Q: What does vdW-DF2 give for GaRu2Mn [#166]?
A: The total magnetic moment per atom is 0.00 μ_B/atom.

Q: What does DFT-PBEsol give for Co3Cu [Immm]?
A: The total magnetic moment per atom is 1.24 μ_B/atom.

Task: estimate the PBEsol+SOC result for Ir6CoFe2 [#162] (+4.5% biaxial strain in the (0001) plane, other dimensions held).
Answer: total magnetic moment per atom 0.81 μ_B/atom

Q: What does HISS give for CrTe2 [Pa-3]?
A: The total magnetic moment per atom is 1.33 μ_B/atom.
As measured, CrTe2 (P-3m1) has a saturation moment per atom of 0.7 μB (magnetisation).

Q: What does DFT-PBEsol give for Cr6PdPtN2 [Fm-3m] (+2.25% shear strain between [001] and [110]) (remark: doubtful: two programs disagree under PBEsol)?
A: The total magnetic moment per atom is 0.15 μ_B/atom.

Q: What does OFR2 give for Co2YP2 [#139]?
A: The total magnetic moment per atom is 0.28 μ_B/atom.

Task: estimate the DFT (r2SCAN) result for Cu8Co [#139].
Answer: total magnetic moment per atom 0.20 μ_B/atom

Task: estimate the DFT (r2SCAN) result for CuCo3Ti2 [#166] (remark: doubtful).
Answer: total magnetic moment per atom 0.40 μ_B/atom

Task: estimate the DFT-PBEsol result for EuOH [#166] (-3% biaxial strain in the (0001) plane).
Answer: total magnetic moment per atom 2.00 μ_B/atom

Q: What does PBEsol+SOC give for RhFe2 [#227]?
A: The total magnetic moment per atom is 1.43 μ_B/atom.

Q: What does PBEsol+SOC give for PtPdCo2 [#123]?
A: The total magnetic moment per atom is 1.12 μ_B/atom.

Q: What does LAK give for AgCo2Ru [#156]?
A: The total magnetic moment per atom is 1.26 μ_B/atom.